First-principles data

Within PET-MAD-S 1.6+D3(BJ) (machine-learned potential), Cd2PAt [I-42d, #122] is found to have a ΔEf of -0.37 eV atom⁻¹.
MoRu3Al2 [P4/mmm] was studied in r2SCAN, where its minimum optical phonon frequency ω_min at the Γ point (imaginary modes negative) equals 121.3 cm⁻¹.
La4TeSe3Cl4 [Fmm2] was studied in rVV10 (remark: doubtful), where its hole conductivity effective mass (directional harmonic mean) equals 0.662 m_0.
MgAuCsTe2 [Cmme, #67] (+3% biaxial strain in the (010) plane) was studied in EV93, where its calculated minimum direct band gap equals 2.881 eV.
Within rMS-RPBEl, AlCa2N4 [I4/mmm, #139] is found to have an atomic volume of 13.0 Å3/atom.
Within r2SCAN, Ga3AlAu4Mg4 [P-43m, #215] is found to have a ΔEf of -0.43 eV atom⁻¹.
Within PBEsol, Ru2RhAl [P2/m] is found to have an atomic volume of 13.5 Å3/atom.
Within DD-RSH-CAM, KZrPO5 [C2/c] is found to have a calculated energy gap of 7.75 eV.
Within TM, SnNi2Sb [P-6m2, #187] is found to have a calculated energy gap of 0.00 eV.
Within LDA, Sr2SH2 [I4/mmm, #139] (remark: doubtful) is found to have a hole conductivity effective mass (directional harmonic mean) of 1.242 m_0.
TlSbTeO6 [P312] was studied in PBEsol, where its hole conductivity effective mass (directional harmonic mean) equals 0.775 m_0, its modulus of rigidity (Hill average) equals 25.11 GPa, its Hill-averaged Young's modulus equals 65.76 GPa, its elastic stiffness c11 equals 167.7 GPa and its elastic stiffness c12 equals 85.36 GPa.
GaCoLa2Sb [P4/mmm, #123] was studied in r2SCAN+rVV10, where its D(E) averaged from about 0.2 eV below to about 0.2 eV above EF equals 0.421 states/eV per atom.
CdPb2Se2Te [P3m1, #156] was studied in HSE06 (remark: without LO-TO splitting), where its highest-frequency Γ mode without LO–TO splitting equals 149 cm⁻¹.
4H-Ag was studied in r2SCAN+D3(BJ), where its atomic volume equals 16.9 Å3/atom. As measured, it has a volume of 18.04 Å³/atom (diffraction).
Within GFN1-xTB (tight binding), BeTe [F-43m] (-0.75% uniaxial strain along [110]) is found to have an atomic volume of 21.3 Å3/atom.
NbNaO2 [R3m, #160] was studied in r2SCAN, where its calculated energy gap equals 1.71 eV.
FrBrCl [C2/m, #12] was studied in PET-MAD-S 1.6+D3(BJ) (machine-learned potential), where its modulus of rigidity (Hill average) equals 8.04 GPa, its Hill-averaged Young's modulus equals 21.12 GPa, its Voigt-Reuss-Hill Poisson ratio ν_VRH equals 0.314, its longitudinal wave velocity of the polycrystalline aggregate equals 2.499 km s⁻¹, its transverse elastic wave velocity in the polycrystal equals 1.303 km s⁻¹ and its Debye temperature ΘD from the average sound velocity equals 127.4 K.
Within PET-MAD-S 1.6 (machine-learned potential), Ba2H3Br [P-3m1, #164] (+4.5% shear strain between [11-20] and [1-100]) is found to have an E_strain of 3.192 meV per atom and a shear stress of 1.067 GPa.
Zr4CdAg [P4/mmm] was studied in rMS-RPBEl, where its atomic volume equals 21.9 Å3/atom.
Within PBEsol, delafossite GaAgO2 [R-3m, #166] (-1% uniaxial strain along [11-20]) (remark: without LO-TO splitting) is found to have a highest-frequency Γ mode without LO–TO splitting of 655 cm⁻¹. Experiment gives unstrained GaAgO2 (3-layer polytype, R-3m) a highest zone-centre phonon of 674 cm⁻¹ (powder, Raman).
Within HSE06, Ir3Nb2Mg [P4/mmm, #123] (remark: without LO-TO splitting) is found to have a highest-frequency Γ mode without LO–TO splitting of 328 cm⁻¹.
Within PET-OMat-S (machine-learned potential), GeSi2 [P-3m1, #164] (+3% biaxial strain in the (0001) plane) is found to have an E_strain of 21.30 meV per atom and a mean biaxial stress (tension positive) of 5.071 GPa.
Al6GaInN8 [P3m1, #156] was studied in vdW-DF3-opt2, where its atomic volume equals 11.3 Å3/atom.
Within r2SCAN, Mg2SrP2O8 [R-3, #148] is found to have a minimum optical phonon frequency ω_min at the Γ point (imaginary modes negative) of 84.89 cm⁻¹, a mean electronic dielectric constant ε∞ of 2.734, a directionally averaged long-wavelength refractive index of 1.653 and a birefringence (ne − no) of -0.002.